First-principles data

- WMoSe2Te2 (P-6m2): HSE06@PBE (remark: doubtful: the step to a band edge, which was taken from another method's bands, may not hold here) calculated lowest direct bandgap 1.314 eV
- barium hexafluoridoplatinate(IV) (BaPtF6) (R-3): PBEsol calculated lowest direct bandgap 2.574 eV
- Ag2ClBr (R-3m), +1.5% biaxial strain in the (0001) plane: LDA calculated lowest direct bandgap 0.449 eV
- Mg3CdO4 (Pm-3m): HSEsol calculated lowest direct bandgap 4.375 eV
- HgZnSe2 (R3m): HSE06 calculated lowest direct bandgap 0.775 eV
- Pb2HfTiO6 (P4/mmm): LAK calculated lowest direct bandgap 2.201 eV
- 3R-LaCuO2, ε_biax = +1.5% in the (0001) plane: HSE06+D3(BJ) (remark: doubtful: the step to a band edge, which was taken from another method's bands, may not hold here) calculated lowest direct bandgap 4.048 eV
- Sc2GaN3 (P-3m1): GW (G0W0@PBE) calculated lowest direct bandgap 3.024 eV
- SbBN2 (C2/m), ε_biax = +2.4% in the (100) plane: B3LYP calculated lowest direct bandgap 1.906 eV
- copper(I) gallium oxide (CuGaO2) (Pna21), (100)-plane biaxial strain: -1.5%, cell clamped out of plane: HSE06 calculated lowest direct bandgap 1.293 eV; vs measured: unstrained CuGaO2 (Pna21): band gap = 1.47 eV (powder, diffuse reflectance absorption edge)
- silver monoiodide (AgI) (P63mc), P63mc starting geometry: LDA calculated lowest direct bandgap 1.207 eV; vs measured: AgI (wurtzite, P63mc): band gap = 2.8 eV (300 K)
- α-trisilicon tetranitride, ε_biax = -2.4% in the (0001) plane: GFN1-xTB (tight binding) calculated lowest direct bandgap 5.166 eV; vs measured: unstrained Si3N4 (P31c): optical gap = 5.6 eV (powder, diffuse reflectance edge)
- PbSi2C3 (P3m1), at 1.5 GPa: PBEsol calculated lowest direct bandgap 1.255 eV
- Hf3Si3N8 (R3): PBE calculated lowest direct bandgap 2.857 eV
- In4PAs3 (R3m), +2.4% uniaxial strain parallel to [11-20]: HSE06 calculated lowest direct bandgap 0.440 eV
- scandium trichloride (ScCl3), 2D sheet, constrained to the FeCl3 lattice: LDA calculated lowest direct bandgap 3.579 eV
- Ba2SrO3 (P-3m1), at 1 GPa: GW (G0W0@PBE) calculated lowest direct bandgap 3.760 eV
- KBiZr2O6 (Pmm2), at a pressure of 10 GPa: GLLB-SC calculated lowest direct bandgap 6.405 eV
- lithium orthoantimonate (Li3SbO4) (I4/mmm): PBE+rVV10L calculated lowest direct bandgap 2.335 eV
- Cd2ZnS3 (C2), ε_biax = +1% in the (001) plane: HSE06@PBE calculated lowest direct bandgap 2.290 eV
- InGaAl2O6 (R3), ε_biax = +1% in the (0001) plane: PBE0@PBE calculated lowest direct bandgap 5.102 eV
- InAlP2 (P-4m2), +1% strain along the [110] axis, no transverse cell relaxation: GW (G0W0@PBE) calculated lowest direct bandgap 2.202 eV; vs measured: Al0.5In0.5P (alloy, F-43m): smallest direct gap = 2.69 eV (film, 5 K)
- alpha-tungstia (P4/ncc): PBE0 calculated lowest direct bandgap 2.999 eV; vs measured: WO3 (P21/c): smallest direct gap = 3.5 eV (direct optical gap, photoelectrochemical)
- strontium titanium trioxide (SrTiO3) (P63/mmc): PBE calculated lowest direct bandgap 1.811 eV; vs measured: SrTiO3 (cubic perovskite): smallest direct gap = 3.75 eV (298 K, Gamma-Gamma)
- Pb4Sn2P2O13 (Imm2): HSE06@PBE calculated lowest direct bandgap 2.905 eV
- Ba2ZrPbO6 (P4/mmm), at a pressure of 8 GPa: PBE calculated lowest direct bandgap 1.821 eV
- zirconium(IV) silicate (ZrSiO4) (F-43m): PBE0 calculated lowest direct bandgap 7.160 eV
- Pb2MoO5 (C2/m): PBEsol+U calculated lowest direct bandgap 3.025 eV
- MgZnSe2 (R3m): PBE calculated lowest direct bandgap 1.544 eV
- MgCdF4 (Cmmm), on the lattice of MgZnF4: PBE calculated lowest direct bandgap 4.825 eV
- HfZr3O8 (Amm2), +2.25% strain along the [010] axis, no transverse cell relaxation: HSE06@PBE calculated lowest direct bandgap 6.104 eV
- Ge7Si9 (Pm), ε_biax = +2.4% in the (010) plane: GFN1-xTB (tight binding) (remark: doubtful: the gap is so narrow that the bands may be crossed or inverted) calculated lowest direct bandgap 0.076 eV